Task: estimate the GGA-PBEsol result for hexagonal Ni2 O1 S1 [P-6m2] (10 GPa).
Answer: volume 10.1 Å³/atom

Q: What does GGA-PBEsol give for CdMnTe2 [Cm] (-1.5% uniaxial strain along [010])?
A: The volume is 31.3 Å³/atom.

Q: What does r²SCAN give for hexagonal Ba2 C1 Cu2 S1 [P-6m2]?
A: The density of states within about 0.2 eV of the Fermi level is 0.189 states/eV per atom.

Q: What does MACE-MPA-0 (machine-learned potential) give for monoclinic Ge5 Si9 [C2] (-0.8% equibiaxial strain in (001))?
A: The energy relative to the unstrained cell is 1.229 meV/atom and the mean in-plane stress, positive in tension is -1.161 GPa.

Task: estimate the GGA-PBE result for LaNbO4 [Pmc21].
Answer: density 5.960 g/cm³, mean distance to the nearest neighbour 2.068 Å, lattice constant a 3.517 Å, lattice constant b 6.095 Å, lattice constant c 7.691 Å and mean distance from the La site to its 7 nearest neighbours 2.423 Å
In experiments on LaNbO4 (monoclinic, C2/c), the density is 5.906 g/cm³ (powder, X-ray density, XRD unit cell).

Task: estimate the PBE+D3(BJ) result for CdSnSeTe [Pmm2].
Answer: bulk modulus 37 GPa

Q: What does LDA give for trigonal Al1 C1 Nb1 W1 [P-3m1]?
A: The volume is 13.5 Å³/atom.

Q: What does SevenNet-l3i5 (machine-learned potential) give for monoclinic Cd1 F8 Mg3 [C2/m]?
A: The volume is 12.4 Å³/atom.

Task: estimate the GGA-PBE result for hexagonal Hf1 N2 Zr1 [P-6m2].
Answer: density 10.37 g/cm³, mean distance to the nearest neighbour 2.282 Å, lattice constant a 3.172 Å, lattice constant c 5.468 Å and mean distance from the Zr site to its 6 nearest neighbours 2.293 Å

Q: What does GGA-PBEsol give for cinnabar-type cadmium telluride (lattice fixed to that of HgTe)?
A: The bulk modulus is 34 GPa.
In experiments on unstrained CdTe (zincblende, F-43m), the bulk modulus is 42 GPa.

Q: What does GGA-PBE give for monoclinic Cl1 Ga1 Hg1 S2 [P2/m]?
A: The calculated smallest direct gap is 0.910 eV.

Q: What does MACE-MPA-0+D3(BJ) (machine-learned potential) give for hexagonal hafnium silicate [P63mc]?
A: The volume is 23.3 Å³/atom.
In the lab, HfSiO4 (I41/amd) shows a volume of 10.73 Å³/atom (diffraction).